Calculations on CrMoO3 in P2/c with r2SCAN+U yield an elastic shear modulus of 84 GPa and a Young's modulus E of 223 GPa.
Calculations on ilmenite-type MgO3Sn in R-3 with HSE06 yield a mean atomic volume of 11.2 Å3/atom.
Calculations on Ac3Fe2Ge6 in P-4m2 (double counting: fixed, bands: r2scan, kelvin: 600) with r2SCAN+DMFT at 600 K with a fixed double counting, paramagnetic yield a paramagnetic DMFT band gap of 0.0 eV, a largest long-time local moment (z component, paramagnetic DMFT) of 1.10 μ_B and a highest DMFT-calculated instantaneous local moment along the quantization axis of 2.06 μ_B.
Calculations on FeAl in P4/mmm with r2SCAN+rVV10 yield a largest local moment of 2.23 μ_B, a net magnetization of 0.00 T, an unsigned degree of spin polarisation at E_F of 0.00 % and an energy change from FM to the most stable non-FM ordering of -99.3 meV per magnetic atom. In the lab, FeAl (Pm-3m) shows an ordered moment of 0 μB (for Fe).
Calculations on CaCu2MnO12Tc4 in Immm with r2SCAN+U+rVV10 yield a formation energy per atom of -1.79 eV atom⁻¹.
With r²SCAN, we obtain for CaIr2O5 in Pm a density ρ of 9.26 g cm⁻³, a ΔE vs. competing phases of 92 meV per atom and an E_coh per atom of 5.27 eV atom⁻¹.
With r2SCAN+rVV10, we obtain for NiAs-type VTe in P63/mmc a mean atomic volume of 22.7 Å3/atom. In the lab, it shows a volume of 20.61 Å³/atom (diffraction).
Calculations on MnP-type RhSb with r2SCAN+rVV10 yield a magnetization M of 0.00 μB per atom.
Calculations on Cu2NiO3 in Pmmn with r2SCAN+U yield a density ρ of 6.59 g cm⁻³ and a ΔE vs. competing phases of 47 meV per atom.
Calculations on BiSb2Se5 in C2/m (no spin) with r2SCAN+rVV10 yield a density ρ of 6.28 g cm⁻³ and an E_coh per atom of 3.00 eV atom⁻¹.
Calculations on CaNb4Pd2 in P63/mmc with r²SCAN yield a magnetization M of 0.00 μB per atom.
With r²SCAN, we obtain for MgNpO6Ru in Pmmm a formation energy per atom of -2.15 eV atom⁻¹.